Formula  Space group  System  Method  Result  experiment
ScLa3  Imm2, orthorhombic  -  DFT (r2SCAN)  unit cell dimension a 3.725 Å; length of lattice vector b 11.76 Å; c-axis lattice parameter 6.278 Å; mass density 5.575 g/cm3; average nearest-neighbour interatomic distance 3.487 Å; shortest bond length from Sc to its first coordination sphere 3.466 Å  -
ZnS  P3m1, trigonal  +6.75% shear deformation between [1-100] and [11-20]  PET-MAD-S 1.6+D3(BJ) (machine-learned potential)  strain energy 9.377 meV/atom; shear stress 2.378 GPa  -
fcc Ca  -  -  PET-MAD-S 1.6 (machine-learned potential)  cell volume per atom 43.1 Å3/atom  volume = 43.63 Å³/atom (299 K, diffraction)
NiIrRu2Si8  R3m, rhombohedral  -  r2SCAN+SOC  average DOS within approximately ±0.4 eV of the Fermi level 0.366 states/eV per atom  -